In3GaAlP5 in R3m was studied in HSE06, where its calculated band gap equals 1.62 eV. zinc-blende BeO (at 8 GPa) was studied in HSE06, where its calculated band gap equals 8.81 eV. As measured, BeO (wurtzite, P63mc) at ambient pressure has a band gap of 10.6 eV. Within HSE06, CrB-type WB (+0.5% uniaxial strain along [001]) is found to have a calculated band gap of 0.00 eV. In experiments on unstrained WB (Cmcm), the band gap is 0 eV (a metal, no gap). Ga2AlP2Bi in I-4m2 was studied in GW (G0W0 from r2SCAN), where its calculated band gap equals 0.70 eV.